{"formula": "trigonal TiNbV2N4", "sg": "P3m1", "xc": "DFT (PBEsol)", "lattice constant a [Å]": 3.468, "lattice constant c [Å]": 8.272, "density [g/cm³]": 5.755, "mean distance to the nearest neighbour [Å]": 1.984, "shortest distance from V to its first shell of neighbours [Å]": 1.961, "longest distance from V to its first shell of neighbours [Å]": 2.117}
{"formula": "orthorhombic SbB2N3", "sg": "Cmcm", "case": "at 4 GPa", "xc": "rev-vdW-DF2", "lattice constant a [Å]": 2.686, "lattice constant b [Å]": 17.24, "lattice constant c [Å]": 5.589, "density [g/cm³]": 4.759, "mean distance to the nearest neighbour [Å]": 1.551, "mean distance from the Sb site to its 3 nearest neighbours [Å]": 2.234}
{"formula": "rhombohedral Y2Sc3In2N7", "sg": "R3m", "case": "+0.5% biaxial strain in the (0001) plane", "xc": "DFT (PBEsol)", "lattice constant a [Å]": 3.314, "lattice constant c [Å]": 55.41, "density [g/cm³]": 6.053, "mean distance to the nearest neighbour [Å]": 2.300, "shortest distance from In to its first shell of neighbours [Å]": 2.330, "longest distance from In to its first shell of neighbours [Å]": 2.347}
{"formula": "LiNbO3-type zinc metatitanate", "sg": "R3c", "xc": "DFT (PBE)", "lattice constant a [Å]": 5.140, "lattice constant c [Å]": 13.94, "density [g/cm³]": 5.035, "mean distance to the nearest neighbour [Å]": 1.903, "shortest distance from Ti to its first shell of neighbours [Å]": 1.868, "longest distance from Ti to its first shell of neighbours [Å]": 1.868, "experiment": "a = 5.095, c = 13.718 Å (powder X-ray diffraction); ZnTiO3 (R-3): density 5.16 g/cm³"}